DFT results

With DFT-HSE06, we obtain for Cd2Be2SSe3 in P3m1 a density of 4.854 g/cm^3, a mean distance to the closest neighbouring atom of 2.325 Å, a cell length a of 3.909 Å, a c-axis lattice parameter of 13.23 Å and an average of the 4 shortest interatomic distances from the Be site of 2.308 Å.

Calculations on ThOsH$_{6}$ in R$\bar{3}$m (at a pressure of 2 GPa) with PBEsol+SOC (remark: without LO-TO splitting) yield a top zone-centre optical mode of 2054 cm-1.

Calculations on K2CdSiO4 in I-4 with r²SCAN+D3(BJ)-ATM yield a frequency of the lowest Γ-point optical mode (negative values denote imaginary frequencies) of 61.67 cm-1, a mean clamped-ion dielectric constant of 2.828, a long-wavelength index of refraction (isotropic average) of 1.682 and an optical anisotropy Δn (n$_{e}$ − n$_{o}$) of -0.034.

With SOGGA, we obtain for Cd2SrAs2 in P-3m1 (remark: without LO-TO splitting) a top zone-centre optical mode of 172 cm-1.

With DFT-HSE06, we obtain for Ta$_{3}$WMo$_{2}$ in P4/mmm a frequency of the lowest Γ-point optical mode (negative values denote imaginary frequencies) of 54.38 cm-1.

In experiments on unstrained TaC (Fm-3m), the plasma energy is 7.9 eV (fit to optical phase data). With DFT-PBEsol, we obtain for tantalum carbide in Cmcm (fixed TaB cell) a mean density of states in a window of roughly ±0.2 eV centred on E$_{F}$ of 0.497 states/eV per atom, a ⟨v$_{F}$⟩ of 6.391 10⁵ m/s, an unscreened plasma energy averaged over polarisation directions of 7.470 eV and an orientation-averaged ρλ product of 6.436 10⁻¹⁶ Ω m².

Calculations on Nb$_{3}$V$_{2}$Ge in Cmmm with DFT-r2SCAN yield a density of 7.891 g/cm^3, a mean distance to the closest neighbouring atom of 2.719 Å, a cell length a of 4.305 Å, a lattice constant b of 13.15 Å, a c-axis lattice parameter of 3.369 Å and a mean bond length at the V site for 8-fold coordination of 2.745 Å.

Calculations on HfTi2B6 in P6/mmm with HSE12 yield a calculated energy band gap of 0.00 eV.

Calculations on Mg3CdS4 in P-43m with GLLB-SC yield a calculated energy band gap of 4.83 eV.

Calculations on CaMg3H4P4 in P2 with DFT-r2SCAN (remark: doubtful: it relaxed to a cell whose proportions differ from the given one's by over 8%) yield a CBM effective mass of 0.54 m₀.

Calculations on PdAlTe$_{4}$ in C2/m with PET-OMAD-S (machine-learned potential) yield a volume per atom of 25.1 Å3/atom.

Calculations on ZrSi3C4 in R3m with r²SCAN+rVV10 yield a calculated energy band gap of 1.30 eV.

Calculations on CaZn$_{2}$AlSi in Imm2 with DFT-r2SCAN yield a volume per atom of 18.2 Å3/atom.

Calculations on LiScTe$_{2}$ in P3m1 with DFT-PBEsol yield an E$_{form}$ of -1.14 eV atom⁻¹.

Calculations on CsGaNH in P3m1 with DFT-r2SCAN yield a static relative permittivity of 11.2.

With PET-OMAD-S (machine-learned potential), we obtain for Y$_{3}$AuZn$_{2}$ in P$\bar{3}$m1 a volume per atom of 22.0 Å3/atom.

With TM, we obtain for TiNbWCu in Pmmm a volume per atom of 15.4 Å3/atom.

With DFT (LDA), we obtain for Cu$_{2}$ZnSnSeSTe$_{2}$ in Cm (remark: doubtful: it includes the strain energy of another functional's geometry) an E$_{form}$ of -0.27 eV atom⁻¹.

Calculations on Li3MoO3F3 in R3 with DFT-r2SCAN (remark: without LO-TO splitting) yield a top zone-centre optical mode of 937 cm-1.

With HISS, we obtain for KICl in Cm (remark: without LO-TO splitting) a top zone-centre optical mode of 314 cm-1.

Calculations on Al3GaInP5 in #44 (biaxial ε_∥ = -0.5%, (001) plane) with DFT-PBEsol yield a volume per atom of 21.2 Å3/atom.

With PET-MAD-S 1.6 (machine-learned potential), we obtain for Hf2Si in I4/mcm (-1% uniaxial strain along [110]) a volume per atom of 18.5 Å3/atom.

With PBEsol+DMFT, we obtain for alpha-iron disilicide (+1% uniaxial deformation along [001]) a maximum long-time d-shell magnetic moment in the paramagnetic phase of 0.191 μB, a largest instantaneous d-electron local moment of 1.574 μB and a quasiparticle mass enhancement of 1.337.

With DFT-r2SCAN, we obtain for Cs$_{2}$SCl$_{4}$IBr in I4mm a static relative permittivity of 8.6.

With DFT-PBEsol, we obtain for TiFeCuIn in F$\bar{4}$3m (remark: not the ground state) an elastic Debye temperature θ$_{D}$ of 333.1 K.

With M06-SX, we obtain for RhIr2Al3 in P4/mmm a mean density of states in a window of roughly ±0.2 eV centred on E$_{F}$ of 0.111 states/eV per atom.

Calculations on NbMoGe$_{2}$ in Imm2 with PET-OMat-S (machine-learned potential) yield an E$_{form}$ of -0.09 eV atom⁻¹.

With DFT-r2SCAN, we obtain for TiAg$_{5}$ in P4/mmm (fixed ZrAg$_{5}$ cell) a total magnetic moment per atom of 0.23 Bohr magnetons per atom.

With DFT-PBEsol, we obtain for stannite-type CZTS (uniaxially strained by +2.25% along [100], zero transverse strain) a frequency of the lowest Γ-point optical mode (negative values denote imaginary frequencies) of 74.00 cm-1.

Calculations on TiAu$_{3}$ in I4/mmm with DFT-r2SCAN yield an electrical resistivity at 300 K of 38.7 micro-ohm cm.

Calculations on Tl2Li3I5 in C2/m with DFT-r2SCAN yield an E$_{form}$ of -1.24 eV atom⁻¹.

Calculations on Ta2Ti2Ru in I4/mmm with DFT-PBEsol yield a density of 11.46 g/cm^3, a mean distance to the closest neighbouring atom of 2.747 Å, a cell length a of 3.134 Å, a c-axis lattice parameter of 16.48 Å and an average of the 8 shortest interatomic distances from the Ti site of 2.791 Å.